DFT results

## KNbTe2 in R-3m
r²SCAN results
remark: the magnetic order is undecided
magnetization M: 0.00 μB/atom

## AlSbO3 in P4/nmm
r2SCAN+rVV10 results
calculated energy gap: 2.50 eV

## Sb2Si3S6 in P-1
r²SCAN results
V/N: 29.5 Å³ per atom

## TlLa2InO6 in P21/c
HSE06 results
magnetization M: 0.00 μB/atom

## Heusler Co2FeGa
r²SCAN results
B0: 203 GPa

## BaCrHfO6 in P-421m
r²SCAN results
ρ_calc: 5.56 g/cc
formation energy with respect to competing phases: 183 meV/atom
cohesion energy: 6.02 eV per atom

## YMg2Pt in Cmcm
r²SCAN results
V/N: 21.8 Å³ per atom

## Cu2Ti2O5 in C2/m
r²SCAN results
calculated Eg^dir: 1.68 eV

## YMn4C4 in I4/m, (110) surface
r²SCAN results
E_surf: 2.02 J/m^2

## BaFe2O4 in Cmc21
r2SCAN+U results
V/N: 15.6 Å³ per atom
observed: volume 15.40 Å³/atom (diffraction)

## WReFeB6 in Pnma
r²SCAN results
remark: the magnetic order is undecided
maximum on-site magnetic moment: 1.49 Bohr magnetons
saturation magnetization: 0.00 T
magnitude of the spin polarisation of the Fermi-level density of states: 0.00 %
min(E_non-FM) − EFM: -1 meV per magnetic atom

## ScCo2Be2 in I4/mmm
PBEsol results
calculated energy gap: 0.00 eV

## Cs2NbVS5 in Cm
r²SCAN results
ρ_calc: 3.41 g/cc
formation energy with respect to competing phases: 137 meV/atom
cohesion energy: 4.28 eV per atom
electronic DOS g(EF): 0.36 per eV per atom

## Sb2O5 in C2/c, spin polarization neglected
r2SCAN+rVV10 results
formation enthalpy: -1.49 eV per atom
observed: Sb2O5 (C2/c): formation enthalpy -971.9 kJ/mol (298 K, Barin thermochemical tables)

## NbFe4Al8 in I4/mmm
r²SCAN results
remark: the magnetic order is undecided
magnetization M: 0.50 μB/atom

## Sr7Ru8O24 in P4/mmm
r²SCAN results
shear modulus μ: 86 GPa
Young's modulus (Y): 223 GPa

## SrNi4Si in Cccm
r²SCAN results
V/N: 14.2 Å³ per atom

## HgReO3 in Pn-3
r2SCAN+rVV10 results
V/N: 13.8 Å³ per atom

## V4SiAs4 in P4/mmm
r2SCAN+rVV10 results
maximum on-site magnetic moment: 1.39 Bohr magnetons
saturation magnetization: 0.00 T
magnitude of the spin polarisation of the Fermi-level density of states: 0.00 %

## HfV2 in I41/amd
r²SCAN results
magnetization M: 0.00 μB/atom

## RbKLiAlF6 in Pnma
r²SCAN results
V/N: 12.6 Å³ per atom

## α-Fe2O3 in R-3c
r2SCAN+U+rVV10 results
maximum on-site magnetic moment: 3.88 Bohr magnetons
saturation magnetization: 0.00 T
min(E_non-FM) − EFM: -260 meV per magnetic atom
observed: ordered moment 5 μB (α, corundum, for Fe, approximate, neutron diffraction), saturation magnetisation 0.00302 T (α, hematite, corundum type, weak ferromagnetism of canted antiferromagnet)

## Ac2Co3O9 in I23
r²SCAN results
ρ_calc: 7.31 g/cc
formation energy with respect to competing phases: 41 meV/atom
cohesion energy: 5.38 eV per atom

## CuZnCoFeS4 in P-421m
r2SCAN+rVV10 results
magnetization M: 0.00 μB/atom

## Y2Mn2Te5 in Cm
r2SCAN+rVV10 results
ρ_calc: 5.20 g/cc
formation energy with respect to competing phases: 30 meV/atom
cohesion energy: 4.28 eV per atom

## FeRu in P-6m2
r²SCAN results
V/N: 12.9 Å³ per atom

## Ca2La3Ge5 in C2/m
r²SCAN results
ρ_calc: 5.49 g/cc
formation energy with respect to competing phases: 27 meV/atom
cohesion energy: 4.40 eV per atom
electronic DOS g(EF): 0.50 per eV per atom

## Au2Si3Bi in Cmcm
r²SCAN results
V/N: 22.0 Å³ per atom

## LaMg2MnGaP4 in Cm
r2SCAN+rVV10 results
formation enthalpy: -0.82 eV per atom

## Fe2P3O10Cl in C2, reaction: cathode_Li
the RPA on a reaction (on r2SCAN's orbitals, with some energies from r2SCAN) results
remark: from its rivals
average potential for lithium uptake down to 1.5 V in the random phase approximation: 2.88 V

## MnCo2As in Cmcm
r²SCAN results
B0: 125 GPa

## SrYMnFeO6 in R3
r2SCAN+U results
ρ_calc: 5.65 g/cc
formation energy with respect to competing phases: 33 meV/atom